Computed values

Mo3Zr2N5 (R-3m) (on the lattice of Ti3Zr2N5) was studied in DFT-LDA, where its calculated band gap equals 0.00 eV.
CdI2-type iron diiodide (ε_biax = -3% in the (0001) plane) was studied in rev-vdW-DF2, where its calculated band gap equals 0.00 eV.
In experiments on KYS2 (R-3m), the band gap is 4.01 eV (doped, band edge in photoluminescence excitation). Within HSE06@PBE, KYS2 (R-3m) (+3% uniaxial strain along [1-100], other dimensions held) is found to have a calculated band gap of 3.47 eV.
Within GW (G₀W₀@LDA), orthorhombic perovskite potassium metaniobate (uniaxially strained by +2% along [100], zero transverse strain) is found to have a calculated band gap of 3.63 eV.
Within GGA-PBE, orthorhombic ordered Hf0.25Ti0.75Si2 (C222, No. 21) (ε_biax = -1.2% in the (001) plane) is found to have a calculated band gap of 0.00 eV.
monoclinic GeSi2O6 (C2, No. 5) was studied in HSE06@PBE, where its calculated band gap equals 6.30 eV.
Within WC, hexagonal Ti3Co3GeSi2 (P-6, No. 174) is found to have a calculated band gap of 0.00 eV.
Within GGA-PBE, HfTi2VO8 (Pmmm) (-2% uniaxial strain along [001]) is found to have a calculated band gap of 0.00 eV.